Calculated properties

* Ba₈Sb₄O₁₇ (Cm): r²SCAN density 6.18 g/cm³, energy above competing phases 45 meV/atom, cohesive energy 5.02 eV/atom
* cristobalite-type BAsO₄: HSE theoretical band gap 6.83 eV
* ScTaN2 (P63/mmc): the RPA on the bulk modulus (on r2SCAN's orbitals) bulk modulus by the RPA 290 GPa
* CuCrRhSe4 (Imma), (110) surface: r²SCAN surface energy 0.70 J/m2
* Ba₂CuO₂Cl (R-3m): r2SCAN+rVV10 magnetic moment 0.00 μB/atom
* YCrTeO₆ (P-31c): HSE magnetic moment 0.00 μB/atom
* Bi₂Fe₄O₉ (Pbam): r2SCAN+U magnetic moment 0.00 μB/atom
* TlGaSe₂ (110) (I4/mcm): r2SCAN+rVV10 ionization potential 4.68 eV
* wurtzite ZnTe (P6₃mc): HSE06+D3 theoretical band gap 2.46 eV [expt.: ZnTe (P63mc): band gap = 2.3 eV (nanostructure, micro-photoluminescence of single nanowires at room temperature)]
* alpha-AgF2 (Pbca): r²SCAN energy to give off F2 3.31 eV per molecule, mass that the first step gives off as F2 8.7 %
* VTeS (C2/m): r2SCAN+rVV10 formation energy -0.80 eV/atom
* ordered Mg₀.₅Cd₀.₅Se (P-4m2): r2SCAN+rVV10 formation energy -1.09 eV/atom
* TaO (Pm-3m): r²SCAN bulk modulus 284 GPa
* Os₅AlSi₄ (P4/mmm): r²SCAN volume 12.8 Å³/atom
* Sc₂PtSn (P2₁/m): r2SCAN+rVV10, harmonic lowest optical phonon at Γ (negative if imaginary) by r2SCAN 74 cm⁻¹, highest phonon at Γ without the LO shift by r2SCAN 266 cm⁻¹, lowest phonon among the waves that double the cell (negative if imaginary) by r2SCAN 43 cm⁻¹, most imaginary phonon (negative, or 0 if there is none) by r2SCAN 0 cm⁻¹, top of the phonon spectrum by r2SCAN 288 cm⁻¹, mean phonon frequency by r2SCAN 153 cm⁻¹
* BaSiSe₃ (11-1) (C2/m): r2SCAN+rVV10 surface energy 0.32 J/m2
* MgNiSnO₄ (P4₁22), double counting: following, bands: r2scan, kelvin: 600: r2SCAN+DMFT at 600 K, paramagnetic paramagnet's gap by DMFT 3.6 eV, paramagnet's largest lasting local moment along one axis by DMFT 1.88 μB, largest instantaneous local moment along one axis by DMFT 1.91 μB
* Cd₂Sn₂As₃P (C2): G0W0 with spin-orbit coupling theoretical band gap 0.35 eV
* Heusler Co₂MnSn, transition: Curie: r2SCAN linear response, Monte Carlo Curie temperature by linear response 941 K [expt.: Curie temperature = 829 K (Heusler)]
* CaIrSn2 (Cmcm): r²SCAN bulk modulus 85 GPa
* LaMn₆Ge₆ (Cmmm): r²SCAN density 6.95 g/cm³, energy above competing phases 102 meV/atom, cohesive energy 3.83 eV/atom, states at Fermi level 0.35 per eV per atom
* NaAlP (001) (C2/m): r²SCAN surface energy 0.27 J/m2
* CdSe (Fm-3m): r²SCAN magnetic moment 0.00 μB/atom
* NaAlPH (11-24) (P6₃mc): r²SCAN surface energy 0.76 J/m2
* Ta₃Al₂C (P4₁32): PBEsol+DMFT at 600 K with a fixed double counting, paramagnetic paramagnet's gap by DMFT 0.0 eV, mass enhancement by DMFT 1.10, electronic heat capacity coefficient γ by DMFT, per formula unit 3.9 mJ/(mol K²), largest instantaneous local moment along one axis by DMFT 1.66 μB, paramagnet's largest lasting local moment along one axis by DMFT 0.10 μB
* Mn6Si2B (P-62m): GGA-PBEsol shear modulus 116 GPa, Young's modulus 289 GPa
* Ca2Pd2Ge (Fdd2), u: 3.0, double counting: fixed, bands: r2scan, kelvin: 600: r2SCAN+DMFT at 600 K with U = 3 eV and a fixed double counting magnetic ions' share of the states at the poorer edge of the gap by DMFT, taken as 0 if there is no gap or a wide band sets it 0.00 %
* Ca₂MgO₃ (P-3m1): r²SCAN magnetic moment 0.00 μB/atom
* AuSc₃O₆ (Pbca): r²SCAN shear modulus 58 GPa, Young's modulus 156 GPa
* Ru₂FeSi (R-3m): r²SCAN density 9.36 g/cm³, energy above competing phases 45 meV/atom, cohesive energy 5.89 eV/atom, states at Fermi level 0.25 per eV per atom
* L12 LuPt₃ (Pm-3m): r²SCAN formation energy -1.12 eV/atom
* NbV3O8 (Cm): r²SCAN density 4.28 g/cm³, cohesive energy 6.30 eV/atom